With r2SCAN+rVV10, we obtain for TiCoZnSb2 [I4/mmm] a formation energy per atom of -0.16 eV atom⁻¹. Calculations on AlO7TaW [P-1, No. 2] with r2SCAN+rVV10 yield a volume of 12.4 Å3/atom. Calculations on NO2 (nitrogen dioxide) [Pnma, No. 62] with rev-vdW-DF2 yield a volume of 12.9 Å3/atom. Measurements on NO2 (P21/c) find a volume of 13.54 Å³/atom (228 K, diffraction). With r²SCAN, we obtain for Mn2FeIr [P3121] a modulus of rigidity of 74 GPa and a Young's modulus E of 191 GPa. Calculations on a (001) slab of InPtY [Pnma, No. 62] with r²SCAN yield a γ_surf of 1.27 J/m^2. With r2SCAN+DMFT at 600 K with a fixed double counting, paramagnetic, we obtain for Ba2NbMoO6 [I41/amd] (double counting: fixed, bands: r2scan, kelvin: 600) a paramagnetic DMFT band gap of 0.0 eV, a largest long-lived local moment along one axis in paramagnetic DMFT of 2.08 Bohr magnetons and a largest single-axis instantaneous local moment from dynamical mean-field theory of 2.47 Bohr magnetons. With r2SCAN+rVV10, we obtain for Sn2NI [C2/c] a ρ_calc of 5.80 g/cc, an E_hull (compound itself excluded from the hull) of 102 meV per atom and an atomization energy per atom of 3.40 eV atom⁻¹. With r2SCAN+rVV10, we obtain for CdK2O3 [Cc, No. 9] a volume of 17.5 Å3/atom.